Calculations on Mg(Co) in hexagonal TiCoSi (P6̄2m, hexagonal) (1-in-9 replacement) with mBEEF (remark: doubtful: it includes the strain energy of another functional's geometry) yield a substitution energy of 1.75 eV. Calculations on trigonal LaAgSeSO₈ (P3m1, trigonal) with HSE06 yield a ΔE_f of -1.61 eV per atom. Calculations on the (112̄0) surface plane of hexagonal Mn₄GaC₂As (P6̄m2, hexagonal) (t_film = 7.3 Å) with LDA yield a mean density of states in a window of roughly ±0.2 eV centred on E_F of 0.743 states/eV per atom, a spin polarization near the Fermi level of -34.83 % and a largest on-site spin moment of 2.367 μB. With N12-SX, we obtain for the (10-10) surface of 2H-CuAlO2 (P63/mmc) (9.9 Å film) a calculated min. direct gap of 3.523 eV. Calculations on P(As) (4-fold site) in monoclinic CaPdAs₂ (P2₁/m, monoclinic) (1-in-16 replacement) with r2SCAN yield an a-axis lattice constant of 4.278 Å, a length of lattice vector b of 4.679 Å, a unit-cell parameter c of 8.548 Å, an average bond length at the dopant site (4 nearest neighbors) of 2.421 Å and a volume change per atom of -0.657 %. Calculations on monoclinic CsRbHOCl (Cm, monoclinic) with N12 (remark: doubtful: it includes the strain energy of another functional's geometry) yield a ΔE_f of -1.50 eV per atom. With HSE06, we obtain for the (110) surface plane of tetragonal HfNbTi₃C₅ (I4mm, tetragonal) (t_film = 6.6 Å) an electron work function of 3.88 eV. Calculations on a 2D sheet of monoclinic Zr₂TiMoSe₈ (C2/m, monoclinic) (1L nanosheet) with r2SCAN (remark: doubtful: it includes the strain energy of another functional's geometry) yield a ΔE_f of -1.14 eV per atom. With PET-OMat-S (machine-learned potential), we obtain for neutral As(Bi) in monoclinic Rh₂AsBi (P2₁/c, monoclinic) (32-site supercell, all Δμ = 0 relative to the elemental phases) a ΔE_f of -0.08 eV. With HSE06, we obtain for LiMgBN2 (I-4m2) a calculated largest gap near E_F of 3.839 eV and a calculated highest occupied to lowest unoccupied eigenvalue gap of 3.839 eV. With PBEsol, we obtain for the (100) surface plane of monoclinic Rh₄CoNi₅ (C2/m, monoclinic) (t_film = 12.8 Å) a mean density of states in a window of roughly ±0.2 eV centred on E_F of 1.661 states/eV per atom, a spin polarization near the Fermi level of -21.43 % and a largest on-site spin moment of 1.797 μB. Calculations on the (110) surface plane of cubic Ti₃Ir (Fm3̄m, cubic) (t_film = 6.6 Å) with rMS-RPBEl yield a calculated E_g of 0.00 eV. Experimentally, bulk Ti3Ir (Pm-3n) has a band gap of 0 eV (a metal, no gap). With PBEsol, we obtain for Zn(Al) in tetragonal Mn₃Co₄Al (I4/mmm, tetragonal) (1-in-4 replacement) a substitution energy of 1.27 eV. With PBEsol, we obtain for the (100) surface of Sc2Co2Zn (Immm) (9.8 Å film) an electron work function of 3.92 eV. With HISS, we obtain for the (110) surface plane of tetragonal CaMg₄La₅ (P4/mmm, tetragonal) (t_film = 8.3 Å) (remark: doubtful) a mean density of states in a window of roughly ±0.2 eV centred on E_F of 0.867 states/eV per atom. Calculations on hexagonal Nb₄B₂SnAs (P6̄m2, hexagonal) with r2SCAN yield a mean density of states in a window of roughly ±0.4 eV centred on E_F of 0.340 states/eV per atom.